Within r2SCAN+rVV10, PtZrSe₂Te₂ (space group P-3m1, No. 164) is found to have a lattice constant a of 3.890 Å and a cell parameter along the c axis of 12.06 Å.

A (100)-oriented surface of CdCs₂GeTe₄ (space group I-42m, No. 121) (18.0 Å film) was studied in DFT (PBEsol), where its VBM depth below vacuum equals 5.04 eV.

Within PBEsol+DMFT, the point defect Fe_Cu in Cu₂Zr₂Si₂AsP (space group P4mm, No. 99) (1 in 8) is found to have a largest screened d-shell local moment in the paramagnetic phase of 1.657 μB and a largest instantaneous d-shell magnetic moment of 2.123 μB.

The point defect P_C (site 2 of 2) in Ti₅C₄N (space group R-3m, No. 166) (1 in 16) was studied in r2SCAN meta-GGA, where its ΔE_sub equals 1.48 eV.

A (100)-oriented surface of ScSbTe (space group I4/mmm, No. 139) (4.1 Å film) was studied in WC, where its VBM depth below vacuum equals 4.84 eV.

The (100) surface of Cd4HgSSe4 (space group Imm2) (4.3 Å film) was studied in r2SCAN meta-GGA, where its electron affinity (EA) equals 4.02 eV.

A (100)-oriented surface of CuPd₂La₂ (space group Immm, No. 71) (6.8 Å film) was studied in HSE06 hybrid DFT, where its workfunction equals 2.99 eV.

Within r2SCAN meta-GGA, Mg substituting for Pt in fluorite-type PtAl2 (space group Fm-3m) (1 in 8) is found to have a ΔE_sub of 4.18 eV.

Within DFT (PBEsol), the neutral point defect V_O (6-fold site) in RhMgSr₂O₆ (space group I4/m, No. 87) (30-atom cell) (remark: not the ground state) is found to have a DOS within ~0.4 eV of EF of 0.445 states/eV per atom, a DOS spin polarization near EF of -21.72 %, a net spin magnetisation per cell of 6.572 μB and a maximum atom-resolved spin moment of 0.970 μB.

Within r2SCAN+rVV10+SOC, the neutral point defect Se_Te in Sn₃TeSe₃ (space group P2₁/m, No. 11) (28-atom cell) is found to have a DOS within ~0.4 eV of EF of 0.335 states/eV per atom.

Within r2SCANh, P substituting for O in AuOCl (space group R-3) (1 in 12) is found to have a theoretical largest energy gap near the Fermi level of 1.406 eV, a theoretical energy separation between the highest filled and lowest empty states of 1.406 eV, a net spin magnetisation per cell of 1 μB and a maximum atom-resolved spin moment of 0.281 μB.

Within HSE06 hybrid DFT, Ce substituting for La (site 2 of 2) in CaLa2ZrO6 (space group R3) (1 in 6) (remark: doubtful: it includes the strain energy of another functional's geometry) is found to have a ΔE_sub of -0.71 eV.

Within r2SCAN meta-GGA, Ti substituting for Mn in V6MnIn (space group Pm-3) (1 in 4) is found to have a ΔE_sub of 0.16 eV.

AlAu₅Pd₆ (space group Immm, No. 71) was studied in DFT (PBEsol), where its E_form equals -0.28 eV atom⁻¹.

The point defect Nb_Ta in Ir₂TaTi (space group P4/mmm, No. 123) (1 in 8) was studied in r2SCAN meta-GGA, where its ΔE_sub equals 0.01 eV.

A neutral O vacancy in CdGa2O4 (space group P-42m) (28-atom cell) was studied in r2SCAN meta-GGA, where its theoretical largest energy gap near the Fermi level equals 2.250 eV and its theoretical energy separation between the highest filled and lowest empty states equals 2.250 eV. When undoped CdGa2O4 (Fd-3m) is measured, the band gap is 3.5 eV (powder, diffuse reflectance).

Within DFT-LDA, BaSrNi2Pb6 (space group Amm2) is found to have a volume per atom of 26.2 A^3/atom.

ordered Na₀.₆₂₅Li₀.₃₇₅ (space group Im-3m, No. 229) was studied in PET-OMat-S (machine-learned potential), where its bulk modulus B0 equals 9 GPa.

Within WC, Al₃Cu₂RhSc₃ (space group P-62m, No. 189) is found to have a DOS within ~0.4 eV of EF of 0.734 states/eV per atom.

The (11-20) surface of SrLaTeSe (space group R3m) (4.4 Å film) was studied in DFT (PBEsol), where its DOS within ~0.2 eV of EF equals 0.922 states/eV per atom.

Within DFT (PBEsol), the point defect Cd_Ga (site 2 of 4) in Ga₄In₂P₅As (space group P3m1, No. 156) (1 in 16) is found to have a ΔE_sub of 1.18 eV.

The point defect N_S (2-fold site) in In₅As₃S₃ (space group Pm, No. 6) (1 in 9) was studied in PBEsol+D3(BJ), where its net spin magnetisation per cell equals 1 μB and its maximum atom-resolved spin moment equals 0.959 μB.

Ir₃Ru₂NiBa₃Sb₆ (space group F222, No. 22) was studied in PET-OMat-S (machine-learned potential), where its E_form equals -0.45 eV atom⁻¹.

The neutral point defect V_Ta (site 5 of 5) in WTa₅CN₅ (space group Pm, No. 6) (24-atom cell, from the pure elements) was studied in PET-OMAD-S (machine-learned potential), where its energy of formation equals 3.73 eV.

Within HSE06 hybrid DFT, the neutral point defect V_Si (site 2 of 6) in SnSi₆C₂Ge₅ (space group P1, No. 1) (28-atom cell) is found to have a DOS within ~0.4 eV of EF of 0.160 states/eV per atom.

A (100)-oriented surface of GaMgSrGe₂ (space group I-4m2, No. 119) (6.5 Å film) was studied in DFT (PBEsol), where its avg. NN distance rNN equals 2.728 Å, its z_max − z_min of the slab's atomic positions equals 4.674 Å and its shortest interatomic distance equals 2.497 Å.

Within HSE06 hybrid DFT, a (100)-oriented surface of Sn₄Au₃ (space group C2/m, No. 12) (11.3 Å film) is found to have a theoretical band gap Eg of 0.00 eV.

Within LAK, an isolated sheet of BiSbSe₂Te (space group P2₁/m, No. 11) (1 layer) is found to have a theoretical lowest direct band-gap energy E_dir of 1.413 eV. In the lab, bulk BiSbSe2Te (tetradymite solid solution, R-3m) shows a band gap of 0.3 eV (77 K, scanning tunneling spectroscopy).

A (101)-oriented surface of RhRuZr₄ (space group P4/mmm, No. 123) (12.5 Å film) was studied in r2SCAN meta-GGA, where its workfunction equals 3.01 eV.

The point defect Bi_Ti in SnTi₃ (space group Pm-3m, No. 221) (1 in 24) was studied in r2SCAN meta-GGA, where its DOS within ~0.4 eV of EF equals 1.248 states/eV per atom.

Within DFT (PBEsol), GaIrFe (space group P-62m, No. 189) is found to have a C13 of 106.5 GPa, a C33 of 312.3 GPa, a C44 of 53.50 GPa, a maximum atom-resolved spin moment of 2.757 μB, a ν_VRH of 0.349 and a vL (polycrystal) of 4.740 km s⁻¹.

A neutral O vacancy in Sr2Sb2O2S3 (space group C2/m) (27-atom cell, from the pure elements) was studied in SevenNet-0 (machine-learned potential), where its energy of formation equals 3.49 eV.